DFT results

Formula  Symmetry  Functional  Remark  Result  measured
TaCrC2  P4/mmm  r²SCAN  -  elastic constant C12 175.6 GPa; elastic constant C13 101.7 GPa; elastic constant C33 683.9 GPa; elastic constant C44 162.2 GPa; largest spin moment on one atom 2.291 μB  -
fcc cobalt metal  -  PBEsol  doubtful  elastic constant C12 199.4 GPa; Poisson's ratio (Hill average) 0.291; longitudinal speed of sound in a polycrystal 6.616 km/s  C12 = 160 GPa (298 K), Poisson's ratio = 0.337 (β (fcc), 298 K); Co (P63/mmc): longitudinal speed of sound = 5.73 km/s (polycrystal)
MnCo  Pm-3m  LDA  -  elastic constant C12 196.3 GPa; elastic constant C44 152.9 GPa; largest spin moment on one atom 2.500 μB; Poisson's ratio (Hill average) 0.298; longitudinal speed of sound in a polycrystal 6.731 km/s; transverse speed of sound in a polycrystal 3.612 km/s  -
nickel (Ni)  -  PBE  -  elastic constant C12 156.8 GPa; elastic constant C44 128.1 GPa; largest spin moment on one atom 0.675 μB  C12 = 153 GPa (298 K), C44 = 125 GPa (single crystal, 300 K), ordered moment = 0.62 μB (for Ni, neutron scattering)